Crystal & Symmetry & System & expt. & Method & Remark & Result \\
\hline
hexagonal mercury(II) sulfide & P6$_3$mc & - & HgS (F-43m): volume = 25.05 Å³/atom (diffraction) & Stillinger-Weber (force field) & - & cell volume per atom 25.1 Å³ per atom \\
demicheleite-(I) (bismuth thioiodide) & - & -1.5% uniaxial strain along [010] & - & PBE+D3(BJ) & - & static dielectric constant κ 34.0 \\
monoclinic ZrGeSiN4 & #6 & - & - & DFT (PBE) & - & calculated minimum direct band gap 2.125 eV \\
trigonal SnGe$_7$Si$_4$ & P3m1 & +3% biaxial strain in the (0001) plane, other dimensions held & - & DFT-LDA & - & ΔE vs. the undeformed cell 22.18 meV atom⁻¹; avg. in-plane stress (+ = tension) 5.074 GPa \\
hexagonal niobium tungsten sulfide (NbWS$_4$) & P-6m2 & - & - & LDA+SOC & - & average DOS within approximately ±0.2 eV of the Fermi level 0.425 states/eV per atom \\
trigonal tin molybdenum selenide (SnMoSe$_4$) & P-3m1 & - & - & PBE+D3(BJ) & - & enthalpy of formation -0.29 eV atom⁻¹ \\
tetragonal titanium oxide (Ti$_4$O$_5$) & I4/m & at 6 GPa & - & DFT (PBE) & - & calculated E$_g$ 0.00 eV \\
orthorhombic SiSn & Imm2 & - & - & WC & - & calculated E$_g$ 0.00 eV \\
tetragonal intermetallic AlIn & P4/mmm & +4.5% uniaxial strain along [001] & - & PET-OMat-S (machine-learned potential) & doubtful: it relaxed to a cell whose proportions differ from the given one's by over 8% & lowest zone-centre optic mode frequency (negative when imaginary) 67.89 1/cm \\
α-trilithium nitride & - & +1% biaxial strain in the (0001) plane, other dimensions held & - & r2SCAN meta-GGA & - & hole eff. mass (directional harmonic avg.) 1.367 m_e; ΔE vs. the undeformed cell 0.597 meV atom⁻¹; avg. in-plane stress (+ = tension) 1.735 GPa \\
cubic sodium wolframate & - & - & - & SevenNet-l3i5 (machine-learned potential) & - & lowest zone-centre optic mode frequency (negative when imaginary) 81.79 1/cm \\
monoclinic RuCoPt2Si8 & #10 & - & - & DFT (PBE) & doubtful: it includes the strain energy of another functional's geometry & enthalpy of formation -0.41 eV atom⁻¹ \\
WMo3S8 & Pmm2 & - & - & SevenNet-0+D3(BJ) (machine-learned potential) & without LO-TO splitting & ω$_{max}$(Γ) 419 1/cm \\
monoclinic Pd$_2$GeSi & P2$_1$/m & - & - & r2SCAN meta-GGA & - & cell length a 5.657 angstrom; b-axis length 3.503 angstrom; c 6.254 angstrom; calculated density 8.403 g/cm^3; mean NN distance 2.457 angstrom; conventional unit-cell parameter β 90.04 deg \\
monoclinic molybdenum iron boride (Mo$_6$Fe$_{11}$B$_5$) & C2/m & - & - & DFT (PBE) & - & cell length a 11.03 angstrom; b-axis length 7.635 angstrom; c 6.657 angstrom; conventional unit-cell parameter β 120.4 deg \\
monoclinic SnGeSi$_4$N$_8$ & Pm & - & - & DFT (PBE) & doubtful & enthalpy of formation -0.51 eV atom⁻¹ \\